In experiments on TlMnCl3 (phase not stated), the ordered moment is 4.7 μB (for Mn, 4.2 K, neutron diffraction). cubic perovskite TlMnCl$_{3}$ (Pm$\bar{3}$m) was studied in PBE+U, where its spin moment per Mn atom equals 4.47 μB. Experiment gives Mn2Sb (P4/nmm) an ordered moment of 2.13 μB (single crystal, for Mn, single-crystal neutron diffraction extrapolated to 0 K). Within BEEF-vdW, tetragonal Mn$_{2}$Sb is found to have a spin moment per Mn atom of 3.76 μB. In experiments on MnS (F-43m), the ordered moment is 5 μB (β, zinc blende, for Mn). Within optB88-vdW, beta-MnS is found to have a spin moment per Mn atom of 3.81 μB. Experiment gives CaMn2O4 (Pbcm) an ordered moment of 3.6 μB (orthorhombic, for Mn, 4.2 K). orthorhombic CaMn$_{2}$O$_{4}$ (Pbcm) was studied in HSE06+D3, where its spin moment per Mn atom equals 3.25 μB. Experiment gives Mn3Ge (P63/mmc) an ordered moment of 2.4 μB (D0_19, for Mn, 77 K, composition Mn3.4Ge). hexagonal Mn3Ge (P63/mmc) was studied in r2SCANh, where its spin moment per Mn atom equals 4.16 μB. In experiments on MnPt (P4/mmm), the ordered moment is 4.3 μB (tetragonal, for Mn, 290 K). tetragonal MnPt (P4/mmm) was studied in B3LYP, where its spin moment per Mn atom equals 4.27 μB. Within PBE+D3, sursassite (Mn$_{2}$Al$_{3}$Si$_{3}$O$_{11}$(OH)$_{3}$) (remark: D3 may have made this false) is found to have a spin moment per Mn atom of 4.15 μB. hexagonal MnPtGa was studied in revPBE+D3, where its spin moment per Mn atom equals 3.47 μB.